[HSE06+D3] hexagonal CCuN (P6mm), on the lattice of AuCN (remark: doubtful: two programs disagree under rev-vdW-DF2): calculated E_gap = 3.1 eV
[PBEsol+U] L12 Tl3Y, on the lattice of UTl3: N(E) within ~0.4 eV of E_F = 0.506 states/eV per atom
[LAK] orthorhombic As2Cd (Pna21) (remark: doubtful: it includes the strain energy of another functional's geometry): E_f = -0.2 eV/atom [measured: As2Cd (I4122): formation enthalpy = -4.2 kcal/mol (298 K)]
[DFT-PBEsol] trigonal Al2InN4Y (P3m1): lowest optical phonon frequency at Γ (imaginary shown as negative) = 52.33 cm⁻¹, average ε_∞ = 6.373, orientationally averaged refractive index in the long-wavelength limit = 2.524
[DFT (r2SCAN)] monoclinic CoGe2NiSi2Zr4 (Cm): mean distance between the cobalt site and the 4 closest atoms = 2.332 Å
[DFT-PBEsol] Sn2Ge11Si (R3m): cell volume per atom = 24 Å^3/atom
[DFT-PBEsol] InAlW2O8 (P-3m1) (remark: without LO-TO splitting): ω_max(Γ) = 1024 cm⁻¹
[r2SCAN-L] monoclinic Al2HfTi2Zn2 (P2/m): N(E) within ~0.4 eV of E_F = 0.719 states/eV per atom
[vdW-DF-cx] trigonal Au3CuNi2Sn6 (P-31c) (remark: doubtful: it includes the strain energy of another functional's geometry): E_f = -0.1 eV/atom
[EAM (force field)] cubic CoCu7 (Fm-3m) (remark: not the ground state): cell volume per atom = 12 Å^3/atom
[rVV10] orthorhombic C3H20N4O10 (Fmm2), at 2 GPa: cell volume per atom = 8 Å^3/atom [measured: C3H20N4O10 (Fmm2) at ambient pressure: volume = 8.10 Å³/atom (diffraction)]
[DFT-PBEsol] AgVO3 (R-3): strong optical absorption onset E_onset at 10 μm⁻¹ = 1.665 eV, power reflection coefficient at 589 nm = 40.19 %, RI at 589 nm = 3.727, imaginary refractive index (589 nm) = 1.607, RI at 193 nm = 2.043, imaginary refractive index (193 nm) = 1.367
[DFT (r2SCAN)] tetragonal SiTa2 (I4/mcm), +0.8% uniaxial strain along [110]: cell volume per atom = 16 Å^3/atom
[DFT-PBEsol] rhombohedral C7Nb2Ta3V2 (R3m), +0.8% uniaxial strain along [0001]: N(E) within ~0.4 eV of E_F = 0.398 states/eV per atom, energy relative to the unstrained structure = 0.914 meV/atom, applied uniaxial stress (σ > 0 for tension) = 3.535 GPa
[DD-RSH-CAM] cubic Ag3FO4S (P-43m): calculated minimum direct energy gap = 5.766 eV
[AM05] tetragonal RhSn2 (I4/mcm): N(E) within ~0.2 eV of E_F = 0.405 states/eV per atom
[PBEsol+DMFT] tetragonal CMn2Si2Ti2 (I4/mmm): calculated E_gap = 0.0 eV
[HSE06+BSE] cubic Ne (Fm-3m): E_b (lowest direct exciton) = 3.925 eV, E_opt (first bright exciton) = 10.78 eV, index of refraction n at a wavelength of 589 nm accounting for electron-hole attraction = 1.163 [measured: Ne (Fm-3m): exciton binding = 4.22 eV (by optical transmission, on a film)]
[vdW-DF3-opt1] SbAlF6 (R-3): calculated E_gap = 4.7 eV
[AM05] In2NP (P3m1), P3m1 order with 12% unlike pairs: calculated E_gap = 0.0 eV
[r2SCANh] rhombohedral In2O6SnSr (R-3), +1% biaxial strain in the (0001) plane: calculated minimum direct energy gap = 3.705 eV
[PBEsol+DMFT] orthorhombic Nb2Si6Ta (I212121), I212121 order with 33% unlike pairs: largest screened d-shell local moment in the paramagnetic phase = 0.062 μB, maximum instantaneous local moment of a d shell = 1.711 μB, quasiparticle mass enhancement 1/Z = 1.044
[rev-vdW-DF2] triclinic C10H14O4Pt (P-1), at 2 GPa (remark: doubtful): orientationally averaged effective hole mass (harmonic average) = 1.757 m_0
[HISS] orthorhombic CoGeZr (Pnma), +1% uniaxial strain along [010]: N(E) within ~0.4 eV of E_F = 0.449 states/eV per atom